{"formula": "RuCoNiAl3", "sg": "P4mm", "xc": "SCAN", "remark": "doubtful: it includes the strain energy of another functional's geometry", "ΔEf [eV/atom]": -0.76}
{"formula": "B20 RuGe", "xc": "DFT-PBE", "remark": "doubtful: the gap is so narrow that the bands may be crossed or inverted", "computed lowest direct bandgap [eV]": 0.248, "measured": "band gap 0.15 eV (B20 cubic, ceramic, electrical resistivity)"}
{"formula": "Ti2S3O", "sg": "Amm2", "case": "uniaxially strained by -1.6% along [010]", "xc": "DFT-PBEsol", "volume [Å³ per atom]": 16.0}
{"formula": "ordered In0.5Ga0.5Se", "sg": "P-3m1", "case": "biaxially strained by +1.2% in the (0001) plane", "xc": "PBE+D3(BJ)", "computed Eg [eV]": 0.18}
{"formula": "ordered InP0.5As0.5", "sg": "P3m1", "xc": "r2SCANh", "computed lowest direct bandgap [eV]": 0.774}
{"formula": "WMoO5", "sg": "Amm2", "case": "+3.6% biaxial strain in the (001) plane", "xc": "revTPSS", "computed Eg [eV]": 0.00}
{"formula": "MgZnSSe", "sg": "P3m1", "xc": "DFT-PBEsol", "me* [m0]": 0.17}
{"formula": "ordered Sn0.75Si0.25C", "sg": "P-43m", "case": "biaxially strained by -0.5% in the (001) plane", "xc": "DFT-PBE", "direction-averaged hole mass mh (harmonic mean) [m0]": 0.502}
{"formula": "cubic AlP", "case": "lattice parameters set to GaP values", "xc": "DFT-PBEsol", "remark": "without LO-TO splitting", "highest-frequency Γ mode without LO–TO splitting [cm⁻¹]": 444, "measured": "unstrained AlP (F-43m): zone-centre TO phonon 54.6 meV (300 K)"}
{"formula": "rutile-type ZrO2", "case": "biaxially strained by -1.2% in the (100) plane", "xc": "HSE06@PBE", "computed lowest direct bandgap [eV]": 5.582, "measured": "unstrained ZrO2 (monoclinic, P21/c): smallest direct gap 5.3 eV (electron energy loss spectroscopy)"}
{"formula": "Y3Si2F", "sg": "P-4m2", "xc": "PET-MAD-S 1.6 (machine-learned potential)", "lowest zone-center optical phonon frequency (negative if imaginary) [cm⁻¹]": 86.70}
{"formula": "SnHgZnTe3", "sg": "P3m1", "xc": "hybrid DFT (HSE06)", "computed Eg [eV]": 0.93}
{"formula": "AuCuSn", "sg": "I4/mmm", "xc": "PBEsol+D3(BJ)", "ΔEf [eV/atom]": -0.16}
{"formula": "Ga4TeSeS2", "sg": "P3m1", "case": "biaxially strained by +0.8% in the (0001) plane", "xc": "HSE06@PBE", "computed Eg [eV]": 1.05}
{"formula": "ZrWN", "sg": "P3m1", "xc": "SevenNet-0 (machine-learned potential)", "second-order elastic constant C44 [GPa]": 69.46, "Poisson's ratio νH in the Hill approximation": 0.349, "longitudinal acoustic velocity (polycrystalline average) [km s⁻¹]": 5.087, "transverse wave speed cT in a polycrystalline solid [km s⁻¹]": 2.449, "Debye temperature from elastic constants [K]": 339.5}
{"formula": "LiCu2NiF7", "sg": "C2/c", "xc": "PBE+U", "ΔEf [eV/atom]": -2.12}
{"formula": "4H-SiC", "case": "biaxially strained by +2.4% in the (0001) plane", "xc": "Tersoff (force field)", "volume [Å³ per atom]": 10.8, "measured": "unstrained SiC (R3m): volume 10.35 Å³/atom (diffraction)"}
{"formula": "GdAu2", "sg": "P6/mmm", "case": "at a pressure of 3 GPa", "xc": "LDA+U", "remark": "doubtful", "Fermi velocity averaged over the Fermi surface [10⁵ m/s]": 5.351}
{"formula": "FeCoPtNi", "sg": "Pmm2", "case": "-0.8% uniaxial strain along [010]", "xc": "DFT-PBEsol", "volume [Å³ per atom]": 11.9}
{"formula": "CaIn2Si2", "sg": "P4mm", "case": "biaxially strained by -1% in the (001) plane", "xc": "DFT (r2SCAN)", "out-of-plane strain normal to (001) [%]": 0.612}
{"formula": "Ti2AuCuSi4", "sg": "P-4m2", "xc": "DFT-PBEsol", "mean density of states in a window of roughly ±0.2 eV centred on EF [states/eV per atom]": 0.472}
{"formula": "Sn2GeSi5", "sg": "P-42m", "xc": "DFT (r2SCAN)", "transverse wave speed cT in a polycrystalline solid [km s⁻¹]": 3.630, "Debye temperature from elastic constants [K]": 415.9}
{"formula": "YTeI", "case": "atomically thin sheet", "xc": "DFT (r2SCAN)", "remark": "doubtful", "ionization potential [eV]": 6.63}
{"formula": "ordered Ge0.75Si0.25", "sg": "P-6m2", "xc": "DFT (r2SCAN)", "ΔEf [eV/atom]": 0.03}
{"formula": "Sn2GeSi", "sg": "Pmm2", "case": "-0.75% uniaxial strain along [100]", "xc": "SevenNet-0 (machine-learned potential)", "remark": "doubtful: it relaxed to a cell whose proportions differ from the given one's by over 8%", "energy relative to the unstrained structure [meV atom⁻¹]": 0.103, "uniaxial normal stress (compression negative) [GPa]": -0.157}
{"formula": "K2PdF4", "sg": "I4/mmm", "xc": "MACE-MPA-0 (machine-learned potential)", "lowest zone-center optical phonon frequency (negative if imaginary) [cm⁻¹]": 72.83}
{"formula": "AsB3O6", "sg": "C2", "xc": "DFT-PBEsol", "remark": "doubtful", "unit-cell parameter a [Å]": 6.896, "lattice parameter b [Å]": 5.223}
{"formula": "InGa4AlSb6", "sg": "R3", "xc": "DFT-PBEsol", "ΔEf [eV/atom]": -0.10}
{"formula": "ZrGeSi2O8", "sg": "Pm", "xc": "HSE06@PBE", "computed lowest direct bandgap [eV]": 3.467}
{"formula": "B1 LiCl", "xc": "PET-OMAD-S (machine-learned potential)", "ΔEf [eV/atom]": -1.87, "measured": "formation enthalpy -408.8 kJ/mol (cubic, 298 K)"}
{"formula": "LiAuClI", "sg": "Pmm2", "xc": "GW (G₀W₀@PBE)", "computed lowest direct bandgap [eV]": 2.425}
{"formula": "ZrSn3S8", "case": "atomically thin sheet, isotropic in-plane strain of +1.2%", "xc": "DFT (LDA)", "ionization potential [eV]": 6.87}